Pt₂HgSb (Pbcm, No. 57)
functional: phonons alone in r2SCAN, at 300 K
r2SCAN electron mean free path at 300 K: 11.3 nm

CrB₄O₆N (P6₃/m, No. 176)
functional: r2SCAN+U
E_form: -2.26 eV atom⁻¹

ScCuSn (F-43m), (331) surface
functional: r2SCAN meta-GGA
γ_surf: 1.65 J/m^2

KBiTe₂ (R3̄m, No. 166), temperature: 600, bands: hse06, carriers: holes, doping: 19
functional: phonons at Γ and the response to a field (r2SCAN+rVV10)
static dielectric constant εs (AMSET input): 32.0
effective polar phonon energy: 17 meV

Ti₂PoO₆ (C2/m, No. 12)
functional: r2SCANh
electronic dielectric constant: 6.12
frequency of the lowest-lying optic mode at the zone centre: -135 cm-1
ω_max(Γ) with LO–TO splitting: 806 cm-1

Cu4MgNb2Te8 (C222), temperature: 600, bands: hse06, carriers: holes, doping: 19
functional: AMSET without the carriers' screening of phonons (r2SCAN's bands fitted to HSE06's, with spin-orbit coupling)
p-type Seebeck coefficient S (10¹⁹ cm⁻³, 600 K, AMSET): 403 μV/K
AMSET-calculated p-type power factor maximized over carrier concentration at 600 K: 15.0 μW/(cm K²)
p-type PF_max (AMSET, best axis, 600 K): 21.9 μW/(cm K²)
best-to-worst-axis S²σ ratio at 600 K from AMSET, at the hole concentration that maximises the best-axis S²σ: 5.0
figure of merit zT at 600 K and optimal hole doping, using an assumed value of κl: 0.66

Na₂ZnSiSe₄ (I4̄2m, No. 121)
functional: r2SCAN meta-GGA
density: 4.17 g/cm^3
energy relative to competing phases: 38 meV/atom
atomization energy per atom: 3.24 eV atom⁻¹

Ba₃WN₄ (I4̄3m, No. 217)
functional: HSE06 hybrid DFT
computed band gap: 2.80 eV

CsYAgTe₃ (Cmcm, No. 63), (130) face
functional: r2SCAN+rVV10
γ_surf: 0.41 J/m^2

zinc-blende BP (F-43m)
functional: MPB, on r2SCAN with the gap of HSE06
remark: the shortest wavelength that was tried
shortest wavelength with anomalous dispersion in a waveguide: 722 nm

InAlS₃ (P6₁, No. 169)
functional: r2SCAN meta-GGA
E_form: -1.02 eV atom⁻¹

Bi₂O₃F (Cc, No. 9)
functional: a learned potential, on a structure that the potential relaxed and DFT didn't
volume after relaxation with a machine-learning interatomic potential instead of DFT: 14.59 Å³ per atom
MLIP formation energy (MLIP-relaxed structure, no DFT relaxation): -1.248 eV atom⁻¹
MLP-predicted formation energy with respect to competing phases for a structure relaxed by the MLP only, without DFT: 157 meV/atom

VSe (P6₃/mmc, No. 194)
functional: r2SCAN meta-GGA
remark: with a line 89% as strong at 258 cm⁻¹
strongest IR peak wavenumber: 204 cm-1

ordered ZnSe₀.₂₅S₀.₇₅ (P6₃mc, No. 186)
functional: r2SCAN meta-GGA
density: 4.45 g/cm^3
energy relative to competing phases: 8 meV/atom
atomization energy per atom: 3.10 eV atom⁻¹

Re2IrAl2 (I4/mmm)
functional: DFT (PBEsol)
density: 14.92 g/cm^3
energy relative to competing phases: -2 meV/atom
DOS at EF: 0.37 per eV per atom

ZnGa₂SnN₄ (I4̄2m, No. 121)
functional: the Wannier-Mott model (on r2SCAN's masses and permittivity)
remark: by the Wannier-Mott model
computed Eb of the optical-gap exciton: 0.03 eV

U₂Fe₂C₃ (C2/m, No. 12)
functional: r2SCAN meta-GGA
visible light transmittance of a film 10 nm thick: 22 %
plasmonic quality factor −ε1/ε2 at 633 nm: 0.04
optical reflectance for 633 nm light: 58 %
absolute reflectance anisotropy between polarizations at 633 nm: 6 points
mean interband contribution to Im ε between 800 and 2500 nm: 46.4
mean absorption cross section per unit volume of a small sphere in water at wavelengths from 700 to 1350 nm: 3.6 μm² per μm³

BaSr₂PbTe₄ (Cmmm, No. 65)
functional: r2SCAN meta-GGA
density: 5.54 g/cm^3
energy relative to competing phases: 19 meV/atom
atomization energy per atom: 3.85 eV atom⁻¹

Ir₂SnSb₄Te (Pnnm, No. 58), temperature: 900
functional: scattering in proportion to the density of states in r2SCAN with spin-orbit coupling
thermoelectric power of the undoped compound at 900 K, with relaxation time inversely proportional to the density of states: 248 μV/K

HoNiZnSi₂ (I4̄m2, No. 119), (112) face, without spin polarization
functional: r2SCAN meta-GGA
workfunction: 4.48 eV

KSr₂Hg₂V₃O₁₂ (I4₁/acd, No. 142)
functional: r2SCAN meta-GGA
E_form: -2.36 eV atom⁻¹

PtIrTeSe₃ (Pnma, No. 62)
functional: r2SCAN meta-GGA
density: 8.88 g/cm^3
energy relative to competing phases: 27 meV/atom
atomization energy per atom: 4.18 eV atom⁻¹

2H-CuAlO₂
functional: DD-RSH-CAM with spin-orbit coupling
computed energy by which the lowest direct gap exceeds the band gap with the DD-RSH-CAM functional: 0.84 eV

Cs2AlBi2 (Pnma)
functional: r2SCAN+rVV10
magnetic moment per atom: 0.00 μB/atom

TlMn₃AuTe₄ (Ima2, No. 46)
functional: r2SCAN+rVV10
E_form: -0.42 eV atom⁻¹

La8BiSe7 (Fm-3m)
functional: r2SCAN meta-GGA
density: 6.58 g/cm^3
energy relative to competing phases: 17 meV/atom
atomization energy per atom: 5.34 eV atom⁻¹
DOS at EF: 0.55 per eV per atom

CoGa (R3̄m, No. 166)
functional: r2SCAN meta-GGA
average volume per atom: 12.1 Å³ per atom
lab value: CoGa (Pm-3m): volume = 11.98 Å³/atom (diffraction)

NbWReS₆ (P2₁/m, No. 11), scheme: MBD-FI, parts: layers
functional: HSE06+MBD-FI (on r2SCAN's structures)
E_exf (HSE06+MBD-FI): 17.9 meV/Å²

Y₇Ac₈ScO₂₄ (P1̄, No. 2)
functional: r2SCAN meta-GGA
B0: 142 GPa

Bi(IO₃)(SeO₄) (P2₁/c, No. 14)
functional: r2SCAN+rVV10
E_form: -0.81 eV atom⁻¹

ordered In₀.₇₅Ga₀.₂₅Se (P3m1, No. 156)
functional: r2SCAN meta-GGA
average volume per atom: 29.5 Å³ per atom

Na₃CrF₆ (R3̄, No. 148)
functional: HSE06 hybrid DFT
remark: the magnetic order is undecided
largest atomic magnetic moment: 2.44 μ_B
μ_0M_s: 0.26 T
energetic preference for ferromagnetism over the lowest-lying alternative ordering: 0.0 meV per magnetic atom